Simulation summary

We ran HSE06+D3 on CS2 [Pa-3] and found that its cell volume per atom is 30.7 A^3/atom.

We ran DFT-r2SCAN on SrCaZrPbO6 [R3] (+1.6% uniaxial strain along [1-100]) and found that its cell volume per atom is 14.1 A^3/atom.

We ran HSE12s on rhombohedral Ru2MoCr3 [R-3m] and found that its cell volume per atom is 12.6 A^3/atom.

When CdZn4S4Te [R3m] is calculated with DFT-PBEsol, the cell volume per atom is 21.9 A^3/atom.

We ran DFT-r2SCAN on beta-MnNi and found that its cell volume per atom is 12.5 A^3/atom. Measurements on MnNi (Pm-3m) find a volume of 13.23 Å³/atom (diffraction).

When trigonal In2MgPd3 [P-3m1] is calculated with AM05, the cell volume per atom is 16.8 A^3/atom.

When trigonal CdMgSSe [P3m1] (+1% biaxial strain parallel to (0001)) is calculated with DFT-r2SCAN, the cell volume per atom is 26.1 A^3/atom.

When monoclinic SnSeS4 [P2/m] (pressurized to 4 GPa) is calculated with rVV10, the cell volume per atom is 20.8 A^3/atom.

We ran GFN1-xTB (tight binding) on CuPt-ordered InAlP2 [R3m] and found that its cell volume per atom is 23.8 A^3/atom.

We ran DFT-PBEsol on monoclinic In4PdSb [C2/m] and found that its cell volume per atom is 23.8 A^3/atom.

When orthorhombic Cu4CdCaO6 [Pmm2] (-3% biaxial strain parallel to (100)) is calculated with r2SCAN+SOC, the cell volume per atom is 11.5 A^3/atom.

We ran PET-OMat-S (machine-learned potential) on cubic SrCaGe [F-43m] and found that its cell volume per atom is 34.6 A^3/atom. In the lab, SrCaGe (Pnma) shows a volume of 30.77 Å³/atom (diffraction).

We ran DFT-r2SCAN on tetragonal Pd3CaB [P4mm] and found that its cell volume per atom is 15.6 A^3/atom.

We ran DFT-PBEsol on tetragonal Zn2HgMgTe4 [I-42m] and found that its cell volume per atom is 30.8 A^3/atom.

We ran DFT (LDA) on monoclinic HfMgSiO5 [C2/c] and found that its cell volume per atom is 12.4 A^3/atom.

We ran BLYP on rhombohedral AlGaB2N4 [R3m] and found that its cell volume per atom is 8.8 A^3/atom.